{"compound": "LaYPS", "space_group": "R3m", "method": "PBEsol", "formation energy [eV per atom]": -1.97}
{"compound": "calcium gallium bismuth oxide (CaGa₂Bi₂O₇)", "space_group": "R32, no. 155", "method": "PBEsol+D3(BJ)", "remark": "doubtful: it includes the strain energy of another functional's geometry", "formation energy [eV per atom]": -1.82}
{"compound": "Hg₄SeTe₃", "space_group": "P3m1, no. 156", "method": "PBEsol", "formation energy [eV per atom]": -0.15}
{"compound": "intermetallic TiNiIn", "space_group": "P6₃/mmc, no. 194", "method": "HSE06", "formation energy [eV per atom]": -0.26}
{"compound": "VTiSi2C4", "space_group": "P3m1", "method": "r²SCAN", "formation energy [eV per atom]": -0.19}
{"compound": "Hf₂ZrS₄Se₂", "space_group": "P3m1, no. 156", "method": "vdW-DF-C09", "remark": "doubtful: it includes the strain energy of another functional's geometry", "formation energy [eV per atom]": -1.70}
{"compound": "intermetallic Ag₂Au", "space_group": "I4/mmm, no. 139", "method": "r²SCAN", "formation energy [eV per atom]": -0.05}
{"compound": "Sc₆TeO₁₂", "space_group": "R-3, no. 148", "method": "SOGGA11", "formation energy [eV per atom]": -2.64}
{"compound": "ZnSc2GeN4", "space_group": "Pm", "method": "r²SCAN", "formation energy [eV per atom]": -1.02}
{"compound": "Ag₂PS₄", "space_group": "I-42m, no. 121", "method": "mBEEF", "remark": "doubtful: it includes the strain energy of another functional's geometry", "formation energy [eV per atom]": -0.20}
{"compound": "RbKNa2SeS", "space_group": "Imm2", "method": "PBEsol", "formation energy [eV per atom]": -1.08}
{"compound": "Cs₂NaTaTe₂Se₂", "space_group": "C2, no. 5", "method": "SCAN", "formation energy [eV per atom]": -1.06}
{"compound": "Pt₃SiGe₄", "space_group": "R3m, no. 160", "method": "optB88-vdW", "formation energy [eV per atom]": 0.01}
{"compound": "intermetallic La₂Rh", "space_group": "R-3m, no. 166", "method": "vdW-DF3-opt2", "formation energy [eV per atom]": -0.52}
{"compound": "intermetallic ZnTi", "space_group": "P4/nmm, no. 129", "method": "PBEsol", "formation energy [eV per atom]": -0.17}
{"compound": "TiSi", "space_group": "P63/mmc", "method": "TM", "formation energy [eV per atom]": -0.64, "measured": "TiSi (Pnma): formation enthalpy = -143 kJ/mol (mass spectrometry)"}